First-principles data

At the DFT-r2SCAN level, germanium disulphide (I-42d) (+1.2% uniaxial strain along [110]) (remark: without LO-TO splitting) shows a highest-frequency Γ mode without LO–TO splitting of 404 1/cm. At the DFT-r2SCAN level, NiPd2RuGe2 (P-4m2) (+1.5% uniaxial strain along [001], other dimensions held) shows a mean NN distance of 2.445 Å, a smallest first-neighbour distance of ruthenium of 2.433 Å and a distance from Ru to its farthest first-shell neighbor of 2.600 Å. At the DFT-PBEsol level, GaSnCsF6 (P1) shows a conduction-band effective mass of 0.91 mₑ. At the DFT-PBEsol level, CsAu3Te2 (P-3m1) (remark: doubtful: two programs disagree under PBEsol) shows a formation enthalpy of -0.30 eV per atom. At the TASK level, TiMoNbIr (F-43m) shows a mean density of states in a window of roughly ±0.2 eV centred on EF of 0.539 states/eV per atom and an average electron speed at the Fermi level of 3.181 10⁵ m/s. According to DFT-PBEsol, Ag2Cu2Co (P3m1) (at 16 GPa) has a frequency of the lowest Γ-point optical mode (negative values denote imaginary frequencies) of 101.6 1/cm. According to WC, RhNaSe2 (R3m) (remark: doubtful: it includes the strain energy of another functional's geometry) has a formation enthalpy of -0.69 eV per atom. At the r2SCAN+D3(BJ)+SOC level, ScZrCu2Ga2 (P-6m2) shows a cell volume per atom of 16.2 Å³/atom. According to rVV10, BiSb3Se6 (Pmn21) has a cell volume per atom of 29.0 Å³/atom. At the MACE-MPA-0 (machine-learned potential) level, Tl2PBi (I-42d) shows a cell volume per atom of 34.2 Å³/atom. According to DFT-r2SCAN, ordered Ga0.5Al0.5Sb (I-42d) (remark: without LO-TO splitting) has a highest-frequency Γ mode without LO–TO splitting of 319 1/cm. At the AM05 level, In4AlP4Sb (R3m) (remark: doubtful: it includes the strain energy of another functional's geometry) shows a formation enthalpy of -0.20 eV per atom. According to GW (G₀W₀@r2SCAN), AlGa2In3Sb6 (C222) has a computed VBM–CBM gap of 0.63 eV. At the DFT-PBEsol level, Pd3Ti3GeSi2 (P-62m) shows a bulk modulus B0 of 176 GPa. At the PET-OMat-S (machine-learned potential) level, B3 beryllium monosulfide (+1% biaxial strain in the (110) plane) shows a cell volume per atom of 14.7 Å³/atom. According to GFN1-xTB (tight binding), ZnBe3SeTe3 (Pm) (+2% biaxial strain in the (100) plane) has an E(ε) − E(0) of 9.289 meV/atom and an average in-plane stress (σxx + σyy)/2 (tensile > 0) of 3.265 GPa. At the r2SCAN-L level, ordered Sc0.5Al0.5N (R-3m) (+1% biaxial strain in the (0001) plane) shows a cell volume per atom of 10.0 Å³/atom. At the HSE12 level, TaCrSrBaO6 (F-43m) (at 4 GPa) (remark: not the ground state; without LO-TO splitting) shows a highest-frequency Γ mode without LO–TO splitting of 885 1/cm. At the DFT-HSE06 level, ZnTi2Ge (I4/mmm) shows a bulk modulus B0 of 131 GPa. At the r2SCANh level, SnAl2ZnN4 (Pm) shows a cell volume per atom of 11.8 Å³/atom. At the PET-OMat-S (machine-learned potential) level, Cd2SnS4 (I-42m) shows a Voigt–Reuss–Hill shear modulus of 12.03 GPa, a VRH-averaged elastic modulus E of 31.13 GPa, a single-crystal elastic constant C11 of 33.77 GPa, a single-crystal elastic constant C12 of 16.90 GPa, a single-crystal elastic constant C13 of 22.67 GPa and a single-crystal elastic constant C33 of 35.76 GPa. According to rVV10, CSe (Pnma) (remark: without LO-TO splitting) has a highest-frequency Γ mode without LO–TO splitting of 994 1/cm. In the lab, unstrained AlAs (zinc blende, F-43m) shows a highest zone-centre phonon of 363 cm⁻¹ (Raman). At the PBEsol+D4 level, zinc-blende aluminium arsenide (+1% biaxial strain in the (111) plane) (remark: without LO-TO splitting) shows a highest-frequency Γ mode without LO–TO splitting of 356 1/cm. At the r2SCAN+rVV10 level, VBaO2H (P4/mmm) shows a cell volume per atom of 12.4 Å³/atom. According to DFT-r2SCAN, CoNb2 (I4/mcm) has a crystallographic density Dx of 8.801 g/cm³, a mean NN distance of 2.569 Å, a unit-cell edge length a of 6.079 Å, a unit cell dimension c of 4.999 Å and a mean distance between the niobium site and the 15 closest atoms of 2.976 Å. According to rVV10, CuAgBr6 (R-3) (remark: doubtful: it includes the strain energy of another functional's geometry) has a formation enthalpy of -0.36 eV per atom. According to DFT-PBEsol, NiPtLaSi (R3m) has a Debye temperature from elastic wave velocities of 231.6 K. At the DFT-PBEsol level, ordered Ta0.5Nb0.5W0.5Mo1.5 (Pm) (remark: doubtful: it relaxed to a cell whose proportions differ from the given one's by over 8%) shows a frequency of the lowest Γ-point optical mode (negative values denote imaginary frequencies) of 118.7 1/cm, an electron-phonon coupling constant λ of 0.239 and a mean free path le of conduction electrons at 300 K of 19.12 nm. As measured, Mn3Si (Fm-3m) has a band gap of 0 eV (metallic, no gap). At the MS-PBEl level, trimanganese silicide (Pm-3m) shows a computed VBM–CBM gap of 0.00 eV. According to DFT-PBEsol, Cd3Nb (Pm-3m) (remark: without LO-TO splitting) has a highest-frequency Γ mode without LO–TO splitting of 192 1/cm. According to PET-MAD-S 1.6 (machine-learned potential), InYAgNaI6 (R3) (+2% biaxial strain in the (0001) plane) has an E(ε) − E(0) of 2.367 meV/atom and an average in-plane stress (σxx + σyy)/2 (tensile > 0) of 0.475 GPa. According to DFT-PBEsol, VW2TaP4 (P-6m2) (remark: without LO-TO splitting) has a highest-frequency Γ mode without LO–TO splitting of 441 1/cm.